DFT results

r2SCAN+U fit to orders gives FeOF in P21/c (transition: Néel) a T_N^MF (total-energy mapping) of 990 K, a θ_CW (fit to energies of magnetic configurations) of -1118 K, a magnon bandwidth W from a fit to the energies of magnetic configurations of 105 meV and a spin-wave velocity (total-energy mapping) of 31.9 km/s.

HSE06 predicts that orthorhombic RbCuO2 (rubidium copper oxide) in #47 has a calculated smallest direct gap of 2.88 eV.

PBE predicts that monoclinic Tm-Mg compound TmMg3 in #12 has a G-modulus of 14 GPa and a tensile modulus of 36 GPa.

PBE gives cubic Os-Ga compound OsGa in #221 a V/N of 14 A^3/atom.

HSE06 predicts that monoclinic Lu2GaAlO6 (lutetium gallium aluminum oxide) in #14 has a magnetization M of 0.0 μB/atom.

GW (G0W0@r2SCAN) gives rhombohedral K6MgSi8 (potassium magnesium silicide) in #148 (start: r²SCAN) a calculated E_g of 2.8 eV.

mBJ predicts that rhombohedral W2Te3Se in #160 has a calculated difference between the lowest direct gap and the fundamental band gap in mBJ of 0.03 eV.

HSE06 gives cubic CsVCl6 (cesium vanadium chloride) in #216 a calculated E_g of 2.0 eV.

HSE06+D3 predicts that α-ZrNCl in #59 has a calculated E_g of 2.9 eV. Experiment gives ZrNCl (R-3m) a band gap of 3.0 eV.

r2SCAN+U predicts that monoclinic MnB2O4 in #15 has a largest atomic magnetic moment of 4.25 μB, a magnetic polarization J of 0.00 T and an E(lowest non-FM order) − E(FM) of -25 meV per magnetic atom.

HSE06 gives orthorhombic Be2SeS in #33 a calculated smallest direct gap of 4.51 eV, a ρ_calc of 3.43 g/cc and an energy relative to competing phases of 16 meV per atom.

r2SCAN+D3 predicts that tetragonal LaOBr in #129 has a ρ_calc of 6.11 g/cc and an energy relative to competing phases of -177 meV per atom. As measured, it has a density of 6.11 g/cm³ (PbFCl type, X-ray density from lattice constants, X-ray diffraction).

RPBE gives Ti3Pt3ZnSb2 in P3m1 (compare: mixture) a bandgap computed using the RPBE functional of 0.15 eV.

r2SCAN+rVV10 gives monoclinic MnC3S in #12 a ρ_calc of 2.76 g/cc, an energy relative to competing phases of 65 meV per atom, a cohesive energy of 6.31 eV/atom and an electronic DOS g(E_F) of 0.00 per eV per atom.

r2SCAN+rVV10 gives tetragonal Ca2BeCrN4 (calcium beryllium chromium nitride) in #82 a ρ_calc of 3.47 g/cc, an energy relative to competing phases of 161 meV per atom and a cohesive energy of 4.92 eV/atom.

rev-vdW-DF2 gives monoclinic PdICl in #7 a V/N of 27 A^3/atom.

DD-r2SCANH with spin-orbit coupling predicts that rhombohedral Tl2Hf(BO3)2 in #166 has a lowest direct band-to-band transition energy minus band gap in DD-r2SCANH of 0.08 eV.

r2SCAN+rVV10 gives monoclinic TiNbCl8 (titanium niobium chloride) in #5 a formation energy of -1.7 eV/atom.

r2SCAN predicts that orthorhombic Zr5GaSb3 (zirconium gallium antimonide) in #63 has a calculated E_g of 0.0 eV.

r2SCAN predicts that monoclinic V2WRuP4 (vanadium tungsten ruthenium phosphide) in #4 has a magnetization M of 0.0 μB/atom.

r2SCAN+U predicts that cubic LaMn3Rh4O12 (lanthanum manganese rhodium oxide) in #204 has a current spin polarization along the optimal direction of 0.0 %, a maximum altermagnetic spin splitting of 0.00 eV and a mean altermagnetic band splitting of 0.000 eV.

HSE06 gives monoclinic Mg2AlTaN4 (magnesium aluminum tantalum nitride) in #10 a V/N of 10 A^3/atom.

r2SCAN+D4 with independent particles and HSE06's gap, where absorption reaches 1 per μm predicts that orthorhombic As2O3 in #43 (gap: HSE06, wavelength: 589, thickness: 500) (remark: by direct transitions alone, 0.28 eV above the indirect gap) has an absorption onset (α = 1 μm⁻¹) of 5.34 eV.

r2SCAN gives trigonal LiSr2F4 (lithium strontium fluoride) in #164 an electronic DOS g(E_F) of 0.04 per eV per atom.